Formula; Symmetry; System; Method; Remark; Result; measured
Sn2PtS4Se2; -; sheet, +1.6% biaxial strain in its plane; PBE; -; conduction band minimum below the vacuum level 4.84 eV; -
trigonal Ga2AlP2As; P3m1, No. 156; (0001) in-plane biaxial strain of -1.2%; PBE; -; volume per atom 21.3 Å³ per atom; -
Cu2ZnGeSe4; I-4; -1% uniaxial strain along [110]; PBEsol; -; "unit-cell parameter c 11.14 Å; D_calc 5.633 g/cm3; mean distance to the closest neighbouring atom 2.388 Å; min. Zn–1NN distance 2.434 Å; distance from zinc to the furthest atom in its first coordination sphere 2.437 Å; ⟨ε⊥⟩ 0.309 %"; "unstrained Cu2ZnGeSe4 (I-4): a = 5.609, c = 11.043 Å (295 K, neutron powder Rietveld refinement); unstrained Cu2ZnGeSe4 (stannite, I-42m): density 5.549 g/cm³ (300 K, X-ray)"
tetragonal Mg6CdZnO8 (magnesium cadmium zinc oxide); P4/mmm, No. 123; -; GLLB-SC; -; conduction-band effective mass 0.32 m0; -
cubic intermetallic Au2Na; Fd-3m, No. 227; -; LDA; -; DOS near EF (about ±0.2 eV) 0.234 states/eV per atom; -
monoclinic HfTiNb2N4 (hafnium titanium niobium nitride); P2/m, No. 10; -; PET-OMat-S (machine-learned potential); -; wavenumber of the lowest-lying optical phonon at the Brillouin zone centre (negative if imaginary) -189.0 cm^-1; -
B1 LiCl; -; +1.6% uniaxial deformation along [001]; HSE06@PBE; -; calculated E_gap 7.79 eV; unstrained LiCl (NaCl structure, Fm-3m): band gap 9.4 eV
Ba2ScTaO6; P4/mmm; -; PET-OMat-S (machine-learned potential); -; "Hill shear modulus 90.84 GPa; Hill Young's modulus EH 224.5 GPa; elastic stiffness coefficient c11 288.4 GPa; elastic stiffness coefficient c12 85.18 GPa; elastic stiffness coefficient c13 78.26 GPa; elastic stiffness coefficient c33 223.8 GPa"; -
rock-salt TiN; -; -; RPBE+SOC; -; volume per atom 9.8 Å³ per atom; volume 9.51 Å³/atom (diffraction)
rhombohedral AgAlGe2O6; R-3, No. 148; -; PBEsol; -; reciprocal of the direction-averaged inverse hole effective mass 2.886 m0; -
defect chalcopyrite HgGa2Se4; I-4; -; r2SCAN; -; heat of formation -0.60 eV per atom; -
monoclinic Ga4GeO8; C2/m, No. 12; in the In4GeO8 lattice; PBE; doubtful; reciprocal of the direction-averaged inverse hole effective mass 2.982 m0; -
N-phase NaNbO3; -; -; HSE06@PBE; -; calculated E_gap 4.78 eV; NaNbO3 (Pbcm): band gap 3.48 eV
W3MoSe8; Pmm2; +3.6% uniaxial strain along [010], other dimensions held; GFN1-xTB (tight binding); doubtful; reciprocal of the direction-averaged inverse hole effective mass 1.237 m0; -
cuprite (Cu2O); -; (111) in-plane biaxial strain of +1.2%; optB88-vdW; without LO-TO splitting; maximum zone-center phonon frequency (no LO-TO splitting) 623 cm^-1; unstrained Cu2O (cuprite, Pn-3m): highest zone-centre phonon 605 cm⁻¹ (single crystal, infrared reflectance with Kramers-Kronig transformation)
tetragonal BaHfGe (barium hafnium germanide); P4/nmm, No. 129; -; LDA; -; DOS near EF (about ±0.2 eV) 1.282 states/eV per atom; -
monoclinic intermetallic FeCoNi; P2/m, No. 10; +1.6% uniaxial deformation along [001]; PBE; -; "distance from iron to the furthest atom in its first coordination sphere 2.601 Å; ⟨ε⊥⟩ -0.351 %"; -
wurtzite CdSe; P63mc, No. 186; -; SCAN; -; volume per atom 28.7 Å³ per atom; volume 28.05 Å³/atom (diffraction)
trigonal CoPO4; P3121, No. 152; -; PBE; -; magnetic moment 0.67 μ_B/atom; -
trigonal HfZr2CN2; P3m1, No. 156; -; PET-OMAD-S (machine-learned potential); -; "Hill shear modulus 147.9 GPa; Hill Young's modulus EH 366.3 GPa; elastic stiffness coefficient c11 422.7 GPa; elastic stiffness coefficient c12 127.2 GPa; elastic stiffness coefficient c13 153.8 GPa; elastic stiffness coefficient c33 386.3 GPa"; -
β-brass (CuZn); Pm-3m; -; PW91; -; volume per atom 12.7 Å³ per atom; volume 12.77 Å³/atom (diffraction)
gamma-Si3N4; Fd-3m, No. 227; -; PBEsol; doubtful; reciprocal of the direction-averaged inverse hole effective mass 0.762 m0; -
NaLiNb2O6; R3; -2% biaxial strain in the (0001) plane; r2SCAN; -; calculated Eg^dir 3.656 eV; -
orthorhombic NaIO2F2; Cmcm, No. 63; -; HSE06@PBE; -; calculated Eg^dir 5.896 eV; -
norsethite BaMgC2O6; R-3c, No. 167; at a pressure of 12 GPa; PBEsol; -; reciprocal of the direction-averaged inverse hole effective mass 2.034 m0; -
trigonal AlBN2; P3m1, No. 156; (0001) in-plane biaxial strain of -2%; PBEsol; without LO-TO splitting; maximum zone-center phonon frequency (no LO-TO splitting) 1025 cm^-1; -
YScAl4N6; Cm; on the lattice of YScGa4N6; r2SCAN; -; conduction-band effective mass 0.86 m0; -
Ge5SnO6; -; sheet; PBE; -; conduction-band effective mass 0.89 m0; -
monoclinic NaYC2O6; C2, No. 5; +0.8% uniaxial deformation along [100]; MACE-MPA-0 (machine-learned potential); -; "strain energy Es 0.177 meV per atom; applied uniaxial stress (σ > 0 for tension) 0.579 GPa"; -
tetragonal PbGeSi14; P-42m, No. 111; -0.8% uniaxial deformation along [001]; HSE06; -; calculated Eg^dir 0.603 eV; -
cubic SrTiO3; Pm-3m; -1% biaxial strain in the (001) plane; LDA; -; "wavenumber of the lowest-lying optical phonon at the Brillouin zone centre (negative if imaginary) -76.98 cm^-1; relative permittivity εr (electronic contribution, averaged over directions) 6.346"; unstrained SrTiO3 (perovskite, Pm-3m): electronic permittivity 5.2
orthorhombic GeSi4C4Sn; Imm2, No. 44; (001) in-plane biaxial strain of +1.5%; PET-OMat-S (machine-learned potential); -; "strain energy Es 4.126 meV per atom; average in-plane stress (tensile positive) 3.275 GPa"; -